antiperovskite Sc3SnC by r2SCAN -> formation energy from the elements -0.9 eV atom⁻¹
BiSeBr (Pnma) by r2SCAN+rVV10 (remark: without LO-TO splitting) -> highest-frequency Γ mode without LO–TO splitting 191 cm-1 [measured: BiSeBr (Pnma): highest zone-centre phonon = 180 cm⁻¹ (film, Raman)]
UV2O8 (C2/m) by r2SCAN -> D_calc 5.49 g/cm3, signed distance to the hull of all other phases (positive above) 68 meV atom⁻¹, cohesive energy 6.13 eV atom⁻¹ [measured: UV2O8 (orthorhombic, Pnma): density = 4.43 g/cm³ (experimental density)]
Sc3Ru2Ge3 (Cmcm) by PBEsol -> V/N 17 Å³ per atom